Simulation summary

Formula & Symmetry & System & Method & Remark & Mean atomic volume [A^3/atom] & experiment \\
\hline
HfZrB₄ & #47 & - & r2SCAN+SOC & - & 10.1 & - \\
CdZnSnSe₄ & #82 & - & r2SCAN0 & - & 27.2 & - \\
BaSrHf₃S₈ & #8 & - & MACE-MPA-0 (machine-learned potential) & - & 26.6 & - \\
Al₄N₂AsSb & #25 & - & DFT (LDA) & - & 16.1 & - \\
ilmenite NiTiO₃ & #148 & - & DFT-HSE06 & not the ground state & 10.0 & volume = 10.11 Å³/atom (diffraction) \\
BSiPN₄ & #146 & - & r2SCAN+D4 & - & 11.7 & - \\
Ga₂TaAsO₈ & #65 & - & AM05 & - & 10.3 & - \\
Sc₂CuAgSe₄ & #8 & at 6 GPa & DFT-r2SCAN & - & 20.3 & - \\